DFT results

Within PBEsol, In_{Ge} (site 2 of 2) in G-phase Hf6Ni16Ge7 (sublattice concentration 1/7) is found to have a substitution energy of 1.59 eV.

Sn_{Sb} in a sheet of Bi1 Sb1 Se1 Te2 (sublattice concentration 1/4) was studied in PBE (remark: doubtful), where its work function equals 4.82 eV.

Cl_{O} (site 2 of 3) in Ge1 O6 Te2 (P21/c) (sublattice concentration 1/24) was studied in MACE-MPA-0+D3(BJ) (machine-learned potential), where its substitution energy equals 1.64 eV.

The (010) facet of Co1 P2 (P21/c) (slab thickness = 11.1 Å) was studied in r²SCAN, where its calculated band gap equals 0.23 eV. As measured, bulk Co1 P2 (P21/c) has a band gap of 0.34 eV (powder, temperature dependence of resistivity).

Within r²SCAN, chalcopyrite AgInS2 (I-42d) is found to have a lattice constant a of 5.892 Å, a lattice constant c of 11.33 Å, a density of 4.843 g/cm³, a mean distance to the nearest neighbour of 2.500 Å and a shortest distance between two atoms of 2.480 Å. In experiments on it, a = 5.82, c = 11.17 Å (chalcopyrite, 298 K) and the density is 5 g/cm³ (chalcopyrite, low-temperature form).

Within revPBE, the (010) facet of Mo2 Si8 Ta1 W1 (Cmm2) (slab thickness = 3.9 Å) is found to have a density of states within about 0.2 eV of the Fermi level of 1.073 states/eV per atom.

Within LDA+SOC, the (11-20) facet of CuPt-ordered InP0.5As0.5 (slab thickness = 8.4 Å) is found to have an electron affinity of 4.31 eV.

Bi substituting for Si (site 2 of 2) in SrNbRu2Si2 (P4mm) (25% Bi) was studied in PBEsol, where its density of states within about 0.4 eV of the Fermi level equals 0.602 states/eV per atom.

Within PBEsol, ordered In0.4Ga0.2Al0.4As (R3m) is found to have a volume of 24.9 Å³ per atom.

Within LDA, C_{N} in ordered Sc0.5In0.5N (R-3m) (sublattice concentration 1/14) (remark: doubtful: the moment doesn't fit the electron count, so bands are partly filled on this k-mesh) is found to have a net spin moment of the cell of 0.704 μB and a largest spin moment on one atom of 0.161 μB.

Within HSE06, a (11-20) film of LiGaSe2 (about 8 Å thick (on the ordered crystal's own axes), with S for the outermost Se) is found to have a calculated smallest direct gap of 2.362 eV.

Within PBE, Ni3Cu (I4/mmm) is found to have a calculated band gap of 0.00 eV.

Within EAM (force field), Au1 W3 (Fm-3m) (remark: doubtful: the cell and its end members may not have kept one structure) is found to have an energy of mixing from Au and W in the Im-3m structure of 472.2 meV/atom.

Within r²SCAN, N_{S} (next to 1 S) in Fe1 Mg3 S8 (R-3) (12.5% N doping) (remark: doubtful: the moment doesn't fit the electron count, so bands are partly filled on this k-mesh) is found to have a net spin moment of the cell of 2.091 μB and a largest spin moment on one atom of 1.729 μB.

Within PBE+rVV10L, the (110) surface of WMo (Cmme) (9.0 Å film) is found to have a work function of 4.21 eV.

The (100) surface of Co2GeSi (P21) (4.5 Å film) was studied in PBE, where its surface energy equals 1.41 J/m².

Within LDA, ordered In0.5Ga0.5Se (P-3m1) (remark: doubtful: it includes the strain energy of another functional's geometry) is found to have a formation energy of -0.49 eV per atom.

Within PBE, H1 I1 Ni1 (P63/mmc) is found to have a lattice constant a of 4.404 Å, a lattice constant c of 6.454 Å, a density of 5.717 g/cm³, a mean distance to the nearest neighbour of 1.923 Å and a shortest distance between two atoms of 1.614 Å.

The (11-20) facet of ordered Ga0.5Al0.5As0.5Sb0.5 (P3m1) (slab thickness = 4.2 Å) was studied in WC (remark: doubtful: it includes the strain energy of another functional's geometry), where its surface energy equals 0.50 J/m².

Within PBE, a (10-10)-oriented slab of N1 Ta1 (thickness ≈ 8 Å, V substituted for the outermost Ta) is found to have a mean distance to the nearest neighbour of 2.049 Å, a height between the outermost atoms of 5.301 Å and a distance from a replaced site to the nearest atom of the rest of the film of 1.978 Å.

Within rev-vdW-DF2, RuB2 (Pmmn) is found to have a density of states within about 0.4 eV of the Fermi level of 0.254 states/eV per atom.

Within PBE, the (111) facet of Ni1 Si2 (Fm-3m) (slab thickness = 18.7 Å) is found to have a work function of 4.53 eV. Measurements on Ni1 Si2 (Fm-3m) find a work function of 5.03 eV.

The (100) facet of Ce1 O2 (I41/amd) (slab thickness = 6.4 Å) was studied in LDA, where its mean distance to the nearest neighbour equals 2.118 Å, its distance between the film's outermost nuclei equals 4.616 Å and its shortest distance between two atoms equals 2.027 Å.

The (11-20) facet of Co1 Rh1 (R-3m) (slab thickness = 3.9 Å) was studied in PBE, where its work function equals 4.28 eV.